Calculated properties

A (100) slab of YRuSn3 intermetallic (#107) (7.0 Å film) was studied in HSE06 hybrid DFT, where its calculated band gap equals 0.00 eV.
BaCuAlSi2 (I-4m2) was studied in r2SCAN-L, where its calculated band gap equals 0.00 eV.
Within HSE06 hybrid DFT, zirconium niobium iron phosphide (ZrNbFe2P2) (#31) is found to have a calculated band gap of 0.00 eV.
Within DFT (PBEsol), a (100) slab of lanthanum niobium manganese germanide (LaNbMnGe2) (#119) (8.1 Å film) is found to have a calculated band gap of 0.00 eV.
gallium tantalum niobium oxide (Ga2TaNbO8) (#3) was studied in B3PW91, where its calculated band gap equals 5.18 eV.
The (11-20) surface of SrAgP (P63/mmc) (4.4 Å film) was studied in DFT-LDA, where its calculated band gap equals 0.72 eV.
Within HSEsol, Sc2Te3 (Fddd) is found to have a calculated band gap of 0.61 eV.
A (11-20) slab of hafnium nitride (Hf3N) (#182) (11.0 Å film) was studied in HSE06 hybrid DFT, where its calculated band gap equals 0.00 eV.
Within r2SCAN meta-GGA, Cu2SiSSe2 (Cmc21) is found to have a calculated band gap of 1.13 eV.
Within HSE06 hybrid DFT, a (110) slab of ZrRuIrAl intermetallic (#216) (6.6 Å film) is found to have a calculated band gap of 0.00 eV.
A (100) slab of TiVW intermetallic (#129) (7.7 Å film) was studied in HSE06 hybrid DFT, where its calculated band gap equals 0.00 eV.
Within HSEsol, lithium beryllium tin germanide (Li8Be4SnGe3) (#215) is found to have a calculated band gap of 0.45 eV.
In the lab, Ni3Sn (P63/mmc) shows a band gap of 0 eV (a metal, no gap). Within HSE06 hybrid DFT, Ni3Sn intermetallic (#194) is found to have a calculated band gap of 0.00 eV.
Within r2SCAN meta-GGA, barium tin oxide (Ba2Sn3O8) (#12) is found to have a calculated band gap of 2.82 eV.
Zr8C3N2 (#12) was studied in HSE06 hybrid DFT, where its calculated band gap equals 0.00 eV.
A (010) slab of barium calcium silicide (BaCaSi) (#62) (10.0 Å film) was studied in rMS-RPBEl, where its calculated band gap equals 0.54 eV.
A (100) slab of Co3Ni8 intermetallic (#12) (3.8 Å film) was studied in r2SCAN meta-GGA, where its calculated band gap equals 0.00 eV.
the (110) Ge4C surface (#12) (3.6 Å film) was studied in r2SCAN meta-GGA, where its calculated band gap equals 0.00 eV.
The (100) surface of MgH2OCl2 (Pnma) (13.2 Å film) was studied in HSE06 hybrid DFT, where its calculated band gap equals 6.23 eV.
Within r2SCAN+SOC, a (001) slab of strontium rhodium arsenide (SrRhAs) (#198) (13.0 Å film) is found to have a calculated band gap of 0.00 eV.
A (10-10) slab of TiPd7Cu4 intermetallic (#164) (3.7 Å film) was studied in HSE06 hybrid DFT, where its calculated band gap equals 0.00 eV.
Within r2SCAN meta-GGA, VPt3S4Se4 (Pm) is found to have a calculated band gap of 0.29 eV.
Within HSE06 hybrid DFT, the (010) surface of Sc3BiS6 (P21/m) (5.6 Å film) is found to have a calculated band gap of 2.63 eV.
W3FeS4 (P-1) was studied in DFT (PBEsol), where its calculated band gap equals 0.00 eV.